DFT results

PBE0 predicts that Tl₂S (R3, No. 146) has a volume of 32.1 Å³ per atom. Experimentally, it has a volume of 28.71 Å³/atom (diffraction).
PBE0 predicts that NiSO₄ (Cmcm, No. 63) has a volume of 10.8 Å³ per atom. As measured, it has a volume of 10.68 Å³/atom (diffraction).
rev-vdW-DF2 predicts that LaRhO₃ (Pnma, No. 62) has a volume of 12.6 Å³ per atom. Experiment gives it a volume of 12.43 Å³/atom (294 K, diffraction).
r²SCAN+D4 predicts that Ba₂YInSe₅ (Cmc2₁, No. 36) has a volume of 30.0 Å³ per atom. As measured, it has a volume of 29.37 Å³/atom (153 K, diffraction).
optB88-vdW gives B2 ScCu (Pm-3m, No. 221) a volume of 17.0 Å³ per atom. In experiments on it, the volume is 17.26 Å³/atom (diffraction).
PET-OMATPES (a learned potential that was trained on r²SCAN), at its own relaxed structure and not DFT's gives corundum-type Rh₂O₃ a volume of 10.6 Å³ per atom.
HSE06+D3 gives InTe (Fm-3m) a volume of 28.4 Å³ per atom. As measured, it has a volume of 29.22 Å³/atom (diffraction).
HSEsol predicts that monoclinic HfO2 (P21/c) has a volume of 11.3 Å³ per atom. Experimentally, it has a volume of 11.53 Å³/atom (diffraction).
HSEsol predicts that scheelite-type BaMoO₄ (I4₁/a, No. 88) has a volume of 16.2 Å³ per atom. When BaMoO4 (I41/a) is measured, the volume is 16.67 Å³/atom (298 K, diffraction).
optB86b-vdW gives NiSO4·H2O (C2/c) a volume of 9.5 Å³ per atom. Experiment gives it a volume of 9.52 Å³/atom (273 K, diffraction).
hybrid DFT (HSE06) predicts that vacancy-ordered double perovskite Cs₂TeBr₆ has a volume of 40.1 Å³ per atom. Experimentally, it has a volume of 35.71 Å³/atom (diffraction).
DFT (r2SCAN) predicts that wurtz-stannite AgCd₂GaS₄ has a volume of 23.5 Å³ per atom. Measurements on it find a volume of 23.30 Å³/atom (293 K, diffraction).
vdW-DF-cx predicts that GdAl2 (Fd-3m) has a volume of 20.2 Å³ per atom.
PBE+D3 predicts that TiOBr (Pmmn, No. 59) has a volume of 17.7 Å³ per atom. When TiOBr (Pmmn) is measured, the volume is 18.77 Å³/atom (diffraction).
hybrid DFT (HSE06) predicts that ε-TeI₄ has a volume of 50.6 Å³ per atom.
r²SCAN+rVV10 predicts that CrB-type ZrNi has a volume of 16.4 Å³ per atom. As measured, it has a volume of 16.65 Å³/atom (diffraction).
revTPSS gives haydeeite (Cu₃Mg(OH)₆Cl₂) a volume of 10.8 Å³ per atom. Experiment gives Cu3Mg(OH)6Cl2 (P-3m1) a volume of 10.88 Å³/atom (293 K, diffraction).
vdW-DF2 gives double perovskite La₂MgTiO₆ a volume of 13.1 Å³ per atom. Experimentally, it has a volume of 12.10 Å³/atom (diffraction).
AM05 gives Be4Si2O7(OH)2 (Cmc21) a volume of 9.1 Å³ per atom. Experiment gives it a volume of 8.94 Å³/atom (diffraction).
revPBE predicts that Ba₃MgTa₂O₉ (P-3m1, No. 164) has a volume of 14.3 Å³ per atom. Measurements on it find a volume of 13.65 Å³/atom (diffraction).
rev-vdW-DF2 predicts that Heusler Co2FeGe (Fm-3m) has a volume of 11.6 Å³ per atom.
r²SCAN, at 300 K with vibrations predicts that Ba₄Ru₃O₁₀ (Cmce, No. 64) has a volume of 15.0 Å³ per atom.
DFT (r2SCAN) gives TmAu₃ (Pmmn, No. 59) a volume of 19.2 Å³ per atom. Experimentally, it has a volume of 18.83 Å³/atom (diffraction).
RPBE predicts that CuAl₂O₄ spinel has a volume of 10.0 Å³ per atom. Experimentally, it has a volume of 9.40 Å³/atom (diffraction).